Computed values

compound; space group; case; theory; cell volume per atom [Å³/atom]; experiment
CaZn2Ga3; #191; -; HSE12+SOC; 19.3; -
ordered Cd0.25Zn0.75Te; #160; -; BEEF-vdW; 31.9; -
CsMgSbCl6; #149; -; r²SCAN; 34.2; -
ordered Sc0.25In0.25Ga0.5N; #156; under 4.5 GPa pressure; PET-OMat-S (machine-learned potential); 13.2; -
BaSr3S4; P4/mmm; -; SevenNet-l3i5 (machine-learned potential); 29.5; -
ordered ZnS0.2Se0.8; #160; -; GGA-PBEsol; 21.7; -
Sc3Al2GaN6; #156; -; r²SCAN+D3(BJ); 12.4; -
ordered PbS0.25Se0.5Te0.25; #160; under 6 GPa pressure; GFN1-xTB (tight binding); 24.8; -
ordered InP0.5Sb0.5; #12; -; HSE; 24.2; -
W2CuNi; #123; -; r²SCAN; 13.4; -
YAg; #63; -; r²SCAN; 24.6; YAg (Pm-3m): volume 23.52 Å³/atom (diffraction)
BSi2As; #122; (001)-plane biaxial strain: -0.75%; SOGGA; 15.9; -
BaHBrCl; Pm; +1% biaxial strain in the (001) plane; GGA-PBEsol; 26.1; -
Sc4HfTaCo6; #139; -; r²SCAN; 15.4; -
NS; #14; under 3 GPa pressure; rVV10; 14.9; -
ordered Mg0.5Cd0.5PtIn; #115; -; r²SCAN; 21.4; -
RbMgP3O6; R3; -; MACE-MPA-0 (machine-learned potential); 17.2; -
BaCdAl; #139; -; r²SCAN; 31.4; -
KO; P-62m; -; r²SCAN; 17.9; KO (Cmce): volume 19.10 Å³/atom (diffraction)
FeRhCoSi; #216; uniaxial strain ∥ [001]: +2%; HSE; 12.4; -
ordered LiMg0.5Hg0.5Sb; #115; -; LDA; 23.3; -
CaLa2Zn; #123; (100)-plane biaxial strain: +1.6%; r²SCAN; 34.7; -
BiInSb2S6; #8; under 2 GPa pressure; vdW-DF3-opt1; 22.9; -
ZrCoNiZn; #216; -; r²SCAN; 13.6; -